Compound	Space group	Theory	Cell volume per atom [Å^3/atom]	experiment
GeN₆Ti₂W	Pna2₁, No. 33	r2SCAN meta-GGA	10.9	-
GeMnN₃Zr	P4/nmm, No. 129	r2SCAN meta-GGA	11.9	-
AgGaO₅Si	P2, No. 3	r2SCAN meta-GGA	16.3	-
GeO₄Sn₂	P2₁/c, No. 14	r2SCAN+rVV10	14.6	-
F₈GeIr	C2/c, No. 15	r2SCAN meta-GGA	12.5	-
B1 CTi	-	r2SCAN meta-GGA	10.1	volume 10.13 Å³/atom (diffraction)
FeTi3S6	P-31c	r2SCAN meta-GGA	17.6	-
RuNbO5	P-1	HSE06+D3	11.0	-
Ag-Ga-Sn-Bi compound AgGaSn₂Bi₄	P2₁/m, No. 11	r2SCAN+rVV10	29.7	-
Li6MnO4	Pnma	r2SCAN+U	9.2	-
barium lanthanum niobium arsenide (Ba₂La₂NbAs₅)	P1̄, No. 2	r2SCAN meta-GGA	30.0	-
Cu2HgRuSe4	P21	r2SCAN+rVV10	19.7	-
Na₄SSe₄W	P2₁/c, No. 14	r2SCAN meta-GGA	27.2	-
P₂Ru₂S	Cmc2₁, No. 36	r2SCAN+rVV10	14.9	-
manganese iridium aluminum boride (MnIr₆AlB)	F4̄3m, No. 216	r2SCAN meta-GGA	13.6	-
bismuth cobalt manganese oxide (Bi₂CoMnO₆)	R3, No. 146	r2SCAN+U	12.1	-